Computed values

Q: What does r2SCAN give for InAlBAs3 (space group Cm, no. 8)?
A: The hole mass (harmonic mean over directions) is 0.165 m_e, the shear modulus (Hill average) is 49.69 GPa, the Young's modulus (Hill average) is 123.7 GPa, the Poisson's ratio (Hill average) is 0.244 and the Vickers hardness (empirical estimate) is 7.503 GPa.

Q: What does r2SCAN+D3(BJ) give for AuYTe2 (space group R3m, no. 160)?
A: The volume is 33.8 Å³/atom.

Task: estimate the r2SCAN+D3(BJ) result for ordered Sc2S0.5Se2.5 (space group C2/m, no. 12) (remark: doubtful: it includes the strain energy of another functional's geometry).
Answer: energy of formation -1.96 eV/atom

Task: estimate the TASK result for ordered Mg0.5Cd0.5S0.75Se0.25 (space group P3m1, no. 156).
Answer: mean electron mass 0.26 m_e

Task: estimate the PBEsol+SOC result for ScPtCu2 (space group P4/mmm, no. 123) (10 GPa).
Answer: density of states within about 0.2 eV of the Fermi level 0.651 states/eV per atom

Task: estimate the HSE06 result for AlInGaBSb2As2 (space group Pm).
Answer: volume 24.3 Å³/atom

Task: estimate the HSE06 result for Nb2Fe3Sn2 (space group R3m, no. 160).
Answer: mean electron mass 0.33 m_e

Q: What does HSEsol give for RhCuTe4 (space group P2/m, no. 10) (uniaxial strain ε = -0.8% along [100])?
A: The density of states within about 0.2 eV of the Fermi level is 0.252 states/eV per atom.

Task: estimate the PBEsol result for BaTiN2 (space group I-42d, no. 122).
Answer: lowest optical phonon at the zone centre (negative if imaginary) 83.75 cm⁻¹, mean electronic relative permittivity 7.832, long-wavelength refractive index (mean over directions) 2.799 and birefringence (extraordinary less ordinary index) -0.157

Q: What does PBEsol give for ordered Zn0.5Hg0.5Se0.25Te0.75 (space group Pmm2, no. 25)?
A: The energy of formation is -0.30 eV/atom.

Q: What does PET-OMAD-S (machine-learned potential) give for cubic double perovskite strontium aluminum niobate (+3% (111) biaxial strain, out-of-plane dimension fixed)?
A: The energy relative to the unstrained cell is 25.71 meV/atom and the mean in-plane stress, positive in tension is 10.99 GPa.

Q: What does LDA give for Ba3Tl2O6 (space group I4/mmm)?
A: The density of states within about 0.4 eV of the Fermi level is 0.084 states/eV per atom.

Q: What does WC give for LaYPd2O5 (space group Pm, no. 6) (remark: doubtful)?
A: The hole mass (harmonic mean over directions) is 4.535 m_e.

Q: What does r2SCAN give for Pb3Zn2Se2Te3 (space group Cm)?
A: The calculated band gap is 0.88 eV.

Task: estimate the DD-r2SCANH result for CaCl2-type platinic oxide (uniaxial strain ε = -3% along [001]).
Answer: calculated band gap 1.40 eV
When PtO2 (P-3m1) is measured, the band gap is 1.3 eV (film, optical).

Task: estimate the LDA result for NaAlSeS (space group C2, no. 5) (remark: doubtful: it relaxed to a cell whose proportions differ from the given one's by over 8%).
Answer: volume 21.4 Å³/atom